Calculated properties

With r2SCAN+D4, we obtain for LiOH·2H$_{2}$O (Pm) a volume of 7.9 Å3/atom. Calculations on Os$_{2}$NbZr (Fm$\bar{3}$m) with r2SCAN yield a volume of 16.7 Å3/atom. With r2SCAN, we obtain for Al$_{8}$Fe$_{4}$Sm (I4/mmm) a volume of 14.8 Å3/atom. Calculations on Li2GaAlSe4 (I-4) with HSE06 yield a volume of 23.4 Å3/atom. With HSE06, we obtain for CsK3F4 (R-3m) a volume of 21.3 Å3/atom. Calculations on Ga$_{2}$CuHf$_{2}$Y (Cmcm) with r2SCAN yield a volume of 19.6 Å3/atom. Calculations on LiCsSO$_{4}$ (F$\bar{4}$3m) with r2SCAN yield a volume of 17.9 Å3/atom. In experiments on LiCsSO4 (Pnma), the volume is 16.25 Å³/atom (diffraction). With r2SCAN, we obtain for Fe$_{5}$Mn$_{2}$As$_{4}$ (P4mm) a volume of 15.3 Å3/atom. Calculations on Cu$_{2}$LiSbS$_{4}$ (I$\bar{4}$) with HSE06 yield a volume of 20.2 Å3/atom. With r2SCAN, we obtain for Ni$_{4}$GeSi (Pmc2$_{1}$) a volume of 11.1 Å3/atom. With r2SCAN, we obtain for V$_{2}$TaC$_{2}$P (P6$_{3}$/mmc) a volume of 11.1 Å3/atom. Calculations on double perovskite MoZnSr$_{2}$O$_{6}$ (I4/m) with r2SCAN yield a volume of 12.4 Å3/atom. Measurements on it find a volume of 12.46 Å³/atom (diffraction).